Computed values

Within PET-OMAD-S (machine-learned potential), ordered Sn0.5Ge2.5Pb2 in #82 is found to have an elastic stiffness constant C44 of 20.64 GPa, a Poisson's ratio (Voigt–Reuss–Hill average) of 0.347, a longitudinal sound velocity vl (polycrystalline) of 2.981 km s⁻¹, an isotropic aggregate VS of 1.443 km s⁻¹ and a θD from the mean sound velocity of 153.6 K.
ordered In0.5Ga0.5Se0.75Te0.25 in #156 was studied in PET-OMat-S+D3(BJ) (machine-learned potential), where its elastic stiffness constant C44 equals 9.33 GPa.
Within MACE-MPA-0 (machine-learned potential), ordered Ta0.5Nb0.5N in #174 is found to have an elastic stiffness constant C44 of 94.45 GPa, a Poisson's ratio (Voigt–Reuss–Hill average) of 0.376, a longitudinal sound velocity vl (polycrystalline) of 6.603 km s⁻¹, an isotropic aggregate VS of 2.942 km s⁻¹ and a θD from the mean sound velocity of 439.8 K.
Within PET-OMat-S (machine-learned potential), Ge7Sn5 in #146 is found to have an elastic stiffness constant C44 of 24.89 GPa, a Poisson's ratio (Voigt–Reuss–Hill average) of 0.238, a Vickers hardness HV from an empirical formula of 4.527 GPa, a longitudinal sound velocity vl (polycrystalline) of 4.068 km s⁻¹, an isotropic aggregate VS of 2.386 km s⁻¹ and a θD from the mean sound velocity of 256.5 K.
Ti2CN in #123 was studied in SevenNet-0 (machine-learned potential), where its elastic stiffness constant C44 equals 135.4 GPa, its Poisson's ratio (Voigt–Reuss–Hill average) equals 0.251, its longitudinal sound velocity vl (polycrystalline) equals 9.660 km s⁻¹, its isotropic aggregate VS equals 5.572 km s⁻¹ and its θD from the mean sound velocity equals 859.0 K. Experiment gives Ti2CN (alloy, Fm-3m) a Poisson's ratio of 0.17 (sound velocity).
Within PET-MAD-S 1.6 (machine-learned potential), ordered Hf0.6Zr0.4N in #166 is found to have an elastic stiffness constant C44 of 174.1 GPa, a Poisson's ratio (Voigt–Reuss–Hill average) of 0.251, a longitudinal sound velocity vl (polycrystalline) of 5.967 km s⁻¹, an isotropic aggregate VS of 3.439 km s⁻¹ and a θD from the mean sound velocity of 498.8 K.
GeSi4 in R-3m was studied in GFN1-xTB (tight binding), where its elastic stiffness constant C44 equals 38.51 GPa.
Within MACE-MPA-0+D3(BJ) (machine-learned potential), GaLuO3 in #161 is found to have an elastic stiffness constant C44 of 67.48 GPa, a Poisson's ratio (Voigt–Reuss–Hill average) of 0.311, a longitudinal sound velocity vl (polycrystalline) of 5.398 km s⁻¹, an isotropic aggregate VS of 2.825 km s⁻¹ and a θD from the mean sound velocity of 418.8 K.
Within PET-OMat-S (machine-learned potential), CdHgTe2 in P-4m2 is found to have an elastic stiffness constant C44 of 19.17 GPa, a Poisson's ratio (Voigt–Reuss–Hill average) of 0.322, a longitudinal sound velocity vl (polycrystalline) of 2.806 km s⁻¹, an isotropic aggregate VS of 1.438 km s⁻¹ and a θD from the mean sound velocity of 144.3 K.
Within r2SCAN+rVV10, platinum is found to have an elastic stiffness constant C44 of 67.54 GPa, a Poisson's ratio (Voigt–Reuss–Hill average) of 0.404, a longitudinal sound velocity vl (polycrystalline) of 4.122 km s⁻¹, an isotropic aggregate VS of 1.656 km s⁻¹ and a θD from the mean sound velocity of 225.3 K. Experimentally, it has a C44 of 76.5 GPa (single crystal, 300 K), a Poisson's ratio of 0.387 (polycrystal, 291 K, pure, cast), a longitudinal speed of sound of 3.96 km/s (polycrystal, 293 K), a transverse speed of sound of 1730 m/s, or 1.73 km/s (293 K) and a Debye temperature of 229 K.
Within MACE-MPA-0 (machine-learned potential), Fe2Co6NiSi3 in #139 is found to have an elastic stiffness constant C44 of 142.7 GPa, a Poisson's ratio (Voigt–Reuss–Hill average) of 0.359, a longitudinal sound velocity vl (polycrystalline) of 6.550 km s⁻¹, an isotropic aggregate VS of 3.070 km s⁻¹ and a θD from the mean sound velocity of 463.2 K.
Within RPBE, CsCl-type ScPt is found to have an elastic stiffness constant C44 of 50.46 GPa, a Poisson's ratio (Voigt–Reuss–Hill average) of 0.355, a longitudinal sound velocity vl (polycrystalline) of 4.112 km s⁻¹, an isotropic aggregate VS of 1.948 km s⁻¹ and a θD from the mean sound velocity of 247.2 K. Experimentally, ScPt (Pm-3m) has a Debye temperature of 227 K (CsCl type, calorimetric, extrapolated to 0 K).
Within PET-OMat-S+D3(BJ) (machine-learned potential), ordered In0.5Ga0.25Al0.25P in #115 (with the lattice vectors of In2GaAlAs4) is found to have an elastic stiffness constant C44 of 44.90 GPa, a Poisson's ratio (Voigt–Reuss–Hill average) of 0.160, a longitudinal sound velocity vl (polycrystalline) of 4.941 km s⁻¹, an isotropic aggregate VS of 3.144 km s⁻¹ and a θD from the mean sound velocity of 349.3 K.
Within MACE-MPA-0 (machine-learned potential), MgAg6P4 in #187 is found to have an elastic stiffness constant C44 of 8.17 GPa, a Poisson's ratio (Voigt–Reuss–Hill average) of 0.464, a longitudinal sound velocity vl (polycrystalline) of 3.566 km s⁻¹, an isotropic aggregate VS of 0.921 km s⁻¹ and a θD from the mean sound velocity of 120.0 K.
InW3 in #225 was studied in r2SCAN meta-GGA, where its elastic stiffness constant C44 equals 145.6 GPa and its Poisson's ratio (Voigt–Reuss–Hill average) equals 0.395.
Within r2SCAN meta-GGA, ordered SnTe1.5Se0.5 in #166 is found to have an elastic stiffness constant C44 of 11.93 GPa, a Poisson's ratio (Voigt–Reuss–Hill average) of 0.314, a longitudinal sound velocity vl (polycrystalline) of 2.682 km s⁻¹, an isotropic aggregate VS of 1.398 km s⁻¹ and a θD from the mean sound velocity of 146.1 K.
Ce2ZrS6 in #164 was studied in GGA-PBEsol, where its elastic stiffness constant C44 equals 33.46 GPa, its Poisson's ratio (Voigt–Reuss–Hill average) equals 0.374, its longitudinal sound velocity vl (polycrystalline) equals 5.044 km s⁻¹, its isotropic aggregate VS equals 2.259 km s⁻¹ and its θD from the mean sound velocity equals 272.9 K.
Within GGA-PBEsol, platinum monogermanide in #216 (with the lattice vectors of SnGe) is found to have an elastic stiffness constant C44 of 10.05 GPa.
CrPt3Si4 in #146 was studied in PET-OMat-S (machine-learned potential), where its elastic stiffness constant C44 equals 54.63 GPa.
Within DFT-LDA, AuCu3-type LaPd3 is found to have an elastic stiffness constant C44 of 62.85 GPa, a Poisson's ratio (Voigt–Reuss–Hill average) of 0.324, a longitudinal sound velocity vl (polycrystalline) of 4.520 km s⁻¹, an isotropic aggregate VS of 2.307 km s⁻¹ and a θD from the mean sound velocity of 296.7 K.
Within r2SCAN+rVV10, CsCl-type LaCd in #221 is found to have an elastic stiffness constant C44 of 34.42 GPa and a Poisson's ratio (Voigt–Reuss–Hill average) of 0.313.
Zr2Ta3C2N3 in #107 was studied in MACE-MPA-0 (machine-learned potential), where its elastic stiffness constant C44 equals 59.54 GPa, its Poisson's ratio (Voigt–Reuss–Hill average) equals 0.340, its longitudinal sound velocity vl (polycrystalline) equals 6.356 km s⁻¹, its isotropic aggregate VS equals 3.129 km s⁻¹ and its θD from the mean sound velocity equals 462.8 K.
ordered CuGa0.5Al0.5O2 in #164 was studied in SevenNet-l3i5 (machine-learned potential), where its elastic stiffness constant C44 equals 32.47 GPa, its Poisson's ratio (Voigt–Reuss–Hill average) equals 0.327, its longitudinal sound velocity vl (polycrystalline) equals 6.707 km s⁻¹, its isotropic aggregate VS equals 3.399 km s⁻¹ and its θD from the mean sound velocity equals 513.6 K.
Within PET-OMat-S (machine-learned potential), NaSmNi4Si2 in #187 is found to have an elastic stiffness constant C44 of 16.34 GPa, a Poisson's ratio (Voigt–Reuss–Hill average) of 0.302, a longitudinal sound velocity vl (polycrystalline) of 4.543 km s⁻¹, an isotropic aggregate VS of 2.421 km s⁻¹ and a θD from the mean sound velocity of 313.5 K.